## CaO2 (space group C2/c)
a hybrid's calculation of manganese's light (HSE06 ΔSCF on r2SCAN+U's structure, scaled to measurement) results
energy of Mn²⁺'s emission: 1.47 eV

## GaHf11N12 (space group P-6m2)
DFT (r2SCAN) results
calculated band gap: 0.00 eV

## BaRh2B2 (space group Fddd)
DFT (r2SCAN) results
calculated band gap: 0.00 eV

## SrPdH(110) surface (space group Cmcm)
DFT (r2SCAN) results
remark: perhaps lowered by a distortion
surface energy: 0.54 J/m2

## TlInCl6 (space group R-3)
hybrid DFT (HSE06) results
calculated least direct gap: 2.50 eV

## La on 3-plane MgS on GaAs(110)
Our DFT code (LDA) results
electron barrier: 0.625 eV
work of separation: 1.44 J/m²

## rhombohedral KIO3 (space group R3m)
DFT (r2SCAN) results
calculated least direct gap: 2.96 eV
experiment: KIO3 (P1): optical gap 4.02 eV (single crystal, 298 K, optical absorption edge)

## Zr2AlSi (space group Amm2)
DFT (r2SCAN) results
volume: 18.8 Å³/atom

## NbSnSb (space group Fmmm), (111) surface
r2SCAN+rVV10 results
work function: 4.16 eV

## ThCr2Si2-type BaCo2As2 (space group I4/mmm), (001) surface, another cut, no spin
DFT (r2SCAN) results
surface energy: 0.91 J/m2

## YScS3 (space group Pnma)
DFT (r2SCAN) results
density: 3.59 g/cm³
energy above competing phases: 11 meV/atom
cohesive energy: 5.70 eV/atom
experiment: YScS3 (orthorhombic, Pna21): density 3.63 g/cm³ (single crystal, X-ray density)

## Lu2MgTe4 (space group Fd-3m)
hybrid DFT (HSE06) results
calculated least direct gap: 1.36 eV

## UNi2As2 (space group P4/nmm)
DFT (r2SCAN) results
remark: the magnetic order is undecided
largest atomic moment: 2.43 μB
magnetisation: 0.00 T
size of the spin polarisation at Fermi level: 0.0 %
lead of parallel spins over the best other order: 0.0 meV per magnetic atom

## ClV⁺ in 3C-SiC at (+0.5, −0.5, +0.5)% strain
ΔSCF r2SCAN results
zero-phonon line: 0.8392 eV

## TlVO2(TeO3) (space group Pna21)
DFT (r2SCAN) results
electronic permittivity by r2SCAN: 5.04

## Ca4Bi2Se (space group Pbam)
r2SCAN+rVV10 results
formation energy: -1.33 eV/atom

## BaIn2O4 (space group Pnma)
hybrid DFT (HSE06) results
calculated least direct gap: 3.56 eV
experiment: BaIn2O4 (monoclinic, P21/c): band gap 2.8 eV (powder, diffuse reflectance)

## Ga2HfI6 (space group P21/c)
r2SCAN+rVV10 results
magnetic moment: 0.00 μB/atom

## SrBeSi2N4 (space group P-62c)
DFT (r2SCAN) results
calculated least direct gap: 3.41 eV

## BaSrCu8 (space group Cmcm)
DFT (PBE) results
volume: 18.7 Å³/atom

## Sr2FeH6 (space group Fm-3m)
hybrid DFT (HSE06) results
calculated least direct gap: 3.78 eV

## TlH4F5 (space group I41/a)
hybrid DFT (HSE06) results
calculated least direct gap: 6.68 eV

## ScInSb2O8 (space group C2/c)
DFT (r2SCAN) results
magnetic moment: 0.00 μB/atom

## CuTaS3 (space group Pnma)
DFT (r2SCAN) results
density: 5.68 g/cm³
energy above competing phases: -42 meV/atom
cohesive energy: 5.06 eV/atom

## Ge: germanium with 1 B, 1 C and 1 H added, and 2 Ge removed, structure 4c8682
Our DFT code (PBEsol) results
energy from the start: 0.22 eV

## K3CuO2 (space group I4/mmm), (100) surface
r2SCAN+rVV10 results
ionisation energy by the slab's functional: 2.98 eV
electron affinity by the slab's functional: 1.36 eV

## nitrogen-doped Cu2O with a dopant concentration of 10^16 cm⁻³, annealed at 875 °C after growth at 875 °C, an anion share of 0.95 and a hydrogen partial pressure of 10^0 bar
VASP (PBEsol) results
remark: hydrogen from H2 or its compound with the anion, whichever gives it the lower chemical potential; in holes, at the solubility limit
log10 of the doping limit per cm³: 20.61

## CaMg2Sb2 (space group P-3m1)
the study of doping limits (r2SCAN+rVV10, against HSE06's band edges) results
p-type doping limit above the valence-band top: -0.52 eV
n-type doping limit below the conduction-band bottom: -0.24 eV

## CsPt2P2 (space group I4/mmm)
DFT (r2SCAN) results
calculated band gap: 0.00 eV

## Sr center in a 800 nm layer of Ga21In15N36 doped at 4·10¹⁷ cm⁻³
VASP (PBE+U) results
level above the valence edge: 0.7318 eV
log10 of the SRH lifetime: -8.08 s
open-circuit voltage: 1.37 V

## BaAgGe (space group P63/mmc)
DFT (PBE) results
volume: 29.4 Å³/atom

## Y10Mg11In12O44 (space group P-1)
DFT (r2SCAN) results
volume: 13.4 Å³/atom